With HSE06, we obtain for BaCdAsF (P4/nmm, No. 129) (-1.5% uniaxial strain along [001]) a calculated band gap of 1.61 eV.
With HSE06, we obtain for MgLuCu2 (P4/mmm) a calculated band gap of 0.00 eV.
With HSE06, we obtain for HfW₂N₃ (P2₁/m, No. 11) a calculated band gap of 0.00 eV.
With HSE06+D3, we obtain for Ge2S3H2 (R-3) a calculated band gap of 3.69 eV.
Calculations on Rb₂TeCl₄Br₂ (I4/mmm, No. 139) (on the lattice of Cs2TeCl4Br2) with WC yield a calculated band gap of 2.41 eV.
With GAM, we obtain for Co₂Pd₆Ni (Fmmm, No. 69) a calculated band gap of 0.00 eV.
Calculations on SrSn5Te6 (C2/m) with HSE06 yield a calculated band gap of 0.74 eV.
With HSE06, we obtain for MgCd₃O₄ (Cmmm, No. 65) (Imma order) a calculated band gap of 1.34 eV.
Calculations on In₃Ga₃PAs₅ (R3, No. 146) (-1% uniaxial strain along [0001]) with HSE06 yield a calculated band gap of 0.55 eV.
Calculations on YbCd2P2 (P-3m1) with r2SCAN (remark: doubtful: so small a gap may close between the k-points) yield a calculated band gap of 0.03 eV.
Calculations on CoAu3 (Pm-3m) with HSE06 (remark: not the ground state) yield a calculated band gap of 0.00 eV.
Experiment gives unstrained MgSiN2 (Pna21) a band gap of 5.6 eV (X-ray emission and absorption). Calculations on magnesium silicon nitride (MgSiN₂) (Cm, No. 8) (on the lattice of MgGeN2) with evGW0@r²SCAN yield a calculated band gap of 4.04 eV.
Measurements on TaTe2 (C2/m) find a band gap of 0 eV (metallic, no gap). Calculations on TaTe2 (P-6m2) with LDA yield a calculated band gap of 0.00 eV.
Calculations on Ca₂ZrS₂Se₂ (I4/mmm, No. 139) with OFR2 (remark: doubtful: the gap is so narrow that the bands may be crossed or inverted) yield a calculated band gap of 0.08 eV.
With HSE06+D3(BJ), we obtain for krypton difluoride (KrF₂) (Fm-3m, No. 225) (at 4 GPa) (remark: doubtful: a missing or small moment may come from starting with too little spin, or none) a calculated band gap of 0.00 eV.
With r2SCAN, we obtain for MgPb₃Se₂Te₂ (Cmm2, No. 35) (on the lattice of MgHg3Se2Te2) (remark: doubtful) a calculated band gap of 0.00 eV.
With MVS, we obtain for In₅AlAs₄Sb₂ (Pmm2, No. 25) a calculated band gap of 1.17 eV.
Calculations on CdHfO3 (R32) (R3 order with 12% unlike pairs) with PBEsol yield a calculated band gap of 0.94 eV.
With PBEsol+DMFT, we obtain for WMoTe₄ (Amm2, No. 38) a calculated band gap of 0.94 eV.
With HSE06, we obtain for In₆GaAs₂Sb₅ (R3m, No. 160) a calculated band gap of 0.00 eV.
Calculations on NbMoN₂ (R-3m, No. 166) (at 6 GPa) with PBEsol yield a calculated band gap of 0.00 eV.
With HSE06, we obtain for Cd2SnGeP4 (C2) a calculated band gap of 1.53 eV.
With AM05, we obtain for Ca₅MgTe₅S (Cm, No. 8) a calculated band gap of 1.55 eV.
Calculations on Y2Pt2In (P4/mbm) (+3% biaxial strain in the (001) plane) with HSE06 yield a calculated band gap of 0.00 eV.